Computed values

Compound; Space group; Case; Method; Cell volume per atom [Å³/atom]; experiment
Sn2CSi5; Cmm2; -1.5% uniaxial strain along [010]; PET-OMat-S (machine-learned potential); 21; -
hexagonal ordered CdS₀.₅Se₀.₅; P6₃mc; -; PET-MAD-S 1.6 (machine-learned potential); 27; -
orthorhombic CdSiAs₂; Aem2; -; DFT (LDA); 23; -
cubic Ti; Fm-3m; -; DFT-PBEsol; 17; Ti (P63/mmc): volume 17.66 Å³/atom (diffraction)
A15 V3Ga; Pm-3n; no spin; DFT-r2SCAN; 13; -
rhombohedral CuNi₂Co₂; R3m; (0001) plane strained biaxially by +0.75%; EAM (force field); 11; -
rhombohedral Re₂PbO₆; R-3m; uniaxial [0001] strain of +1.2%; DFT-PBE; 14; -
Ti2SiGe; Pmmm; +1% biaxial strain in the (001) plane; DFT-PBE; 16; -
hexagonal BiAuSr; P6₃/mmc; (10-10) plane strained biaxially by +1%; DFT-r2SCAN; 30; unstrained BiAuSr (P63/mmc): volume 28.80 Å³/atom (diffraction)
fluorite-type CuAl₂; -; (001) plane strained biaxially by +1.5%; EAM (force field); 15; unstrained CuAl2 (I4/mcm): volume 14.96 Å³/atom (diffraction)
2H-AlN; -; (0001) plane strained biaxially by +1.5%; DFT-r2SCAN; 11; unstrained AlN (P63mc): volume 10.43 Å³/atom (diffraction)
Fe2Co; R32; -; MEAM (force field); 12; -
YbMg2Sb2; P-3m1; -; DFT-r2SCAN; 28; volume 28.24 Å³/atom (diffraction)
monoclinic Ti₃VSi₂Ge₂; Pm; -; DFT-PBEsol; 15; -
monoclinic AlSc₅N₆; P2/m; -; RPBE; 11; -
trigonal Cd₃SeTe₂; P3m1; external pressure of 6 GPa; PBEsol+D3(BJ); 28; -
C14 Os₂Y; P6₃/mmc; (0001) plane strained biaxially by -1.5%; DFT-r2SCAN; 18; -
B2 AlRh; -; external pressure of 5 GPa; DFT-PBEsol; 13; -
hexagonal LaCl3; P63/m; at 4 GPa; DFT-PBEsol; 23; -
TaNbW2; Pmmm; -; WC; 17; -
zinc-blende BP; F-43m; uniaxial [111] strain of +3%; PET-OMat-S (machine-learned potential); 12; unstrained BP (F-43m): volume 11.68 Å³/atom (diffraction)
B1-MoN; -; -; DFT-PBEsol; 10; MoN (P63mc): volume 10.01 Å³/atom (diffraction)
orthorhombic PtIrMoW; Pmm2; -; SCAN; 15; -
trigonal YLaO₃; P3m1; uniaxial [1-100] strain of +1.2%; DFT-PBE; 15; -
β-SnSe; Cmcm; (010) plane strained biaxially by +0.8%; rev-vdW-DF2; 27; unstrained SnSe (Fm-3m): volume 27.27 Å³/atom (diffraction)
marcasite-type RuAs₂; Pnnm; -; MACE-MPA-0+D3(BJ) (machine-learned potential); 17; volume 16.61 Å³/atom (diffraction)
MgSnO2; Pm; -; PBE+D3(BJ); 16; -
beta-AlGaO₃; -; (001) plane strained biaxially by -2%; PET-MAD-S 1.6 (machine-learned potential); 10; -
monoclinic InScY₆N₈; P2/m; (001) plane strained biaxially by -0.5%; PET-OMat-S (machine-learned potential); 14; -
tetragonal MoZrN₂; P4/mmm; -; DFT-PBEsol; 11; -
monoclinic ordered Sn₀.₂₅Ge₀.₇₅Te; C2/m; -; PET-MAD-S 1.6 (machine-learned potential); 28; -
orthorhombic IrRu₃; Pmm2; -; SevenNet-0 (machine-learned potential); 14; -